crystal  symmetry  functional  single-crystal elastic constant C33 [GPa]  single-crystal elastic constant C44 [GPa]  single-crystal elastic constant C66 [GPa]  observed
diopside (CaMgSi2O6)  -  vdW-DF-cx  259  77.7  74.5  -
K2SO4  Pnma  optB86b-vdW  62.1  14.9  21.1  -
gamma-CuI  -  B3LYP  42.3  19.7  19.7  C44 18.2 GPa (sphalerite)
orthorhombic BaZnF4 (barium zinc fluoride)  Cmc2_1, No. 36  SCAN  84.2  20.6  30.5  -
hexagonal BaTiSi3O9  P-6c2, No. 188  r²SCANh  230  60.9  65.5  -
alpha-AgGaO2  -  BLYP  349  21.0  60.9  -
post-perovskite CaPtO3  -  HSEsol  371  76.2  98.8  -
NaMnF3  Pnma  r2SCAN meta-GGA  95.8  21.5  27.8  -
hcp Tb  P6_3/mmc, No. 194  rev-vdW-DF2  85.8  21.7  25.2  C33 74.39 GPa (α, close-packed hexagonal, single crystal, 300 K), C44 21.4 GPa (single crystal, 295 K, ultrasonic pulse superposition)
fluorite UO2  -  PBE+D3  382  72.2  72.2  C44 64 GPa (fluorite, single crystal)
YAB (YAl3(BO3)4)  -  r²SCANh  281  77.3  104  C33 270.9 GPa (295 K, ultrasonic pulse-echo), C44 74.9 GPa (295 K, ultrasonic pulse-echo)
B1 RbI  -  B3LYP  20.1  3.3  3.3  C44 2.78 GPa (NaCl structure, single crystal, 298 K, adiabatic, ultrasonic)
NaAl11O17  P63/mmc  PBE+D3  255  36.8  97.9  C33 230 GPa (beta alumina, single crystal, optical interferometry), C44 45 GPa (beta alumina, single crystal, optical interferometry), C66 108 GPa (beta alumina, single crystal, optical interferometry)
calcite-type ZnCO3  -  r²SCAN0  174  49.1  80.4  -
rock-salt PbTe  -  PBE0  116  15.8  15.8  C44 13.22 GPa (single crystal, 300 K)
GdPdBi  F-43m  BLYP  98.9  29.5  29.5  -
B1 CeS  -  revPBE  202  30.1  30.1  -
TbVO4  I41/amd  AM05  316  45.4  17.6  C66 13.1 GPa
rock-salt HfN  Fm-3m  DFT-LDA  677  126  126  C44 150 GPa (rock salt)
zircon-type GdVO4  -  DFT (PBE)  283  41.7  15.2  -
Pb5Ge3O11  P3  r²SCAN+D3  95.2  21.7  22.2  C33 93 GPa (298 K, ultrasonic pulse superposition), C44 22.3 GPa (298 K, ultrasonic), C66 21.3 GPa (298 K, ultrasonic pulse superposition)
rock-salt SrSe  Fm-3m, No. 225  AM05  99.0  21.5  21.5  -
AlB2-type TiB2  -  r2SCAN meta-GGA  464  266  305  C33 462 GPa (hexagonal), C44 260 GPa (single crystal, dynamic resonance), C66 302.7 GPa (resonant ultrasound spectroscopy)
pyrite-type RuO2  -  BEEF-vdW  438  152  152  C44 144 GPa (cubic Pa-3, Brillouin scattering)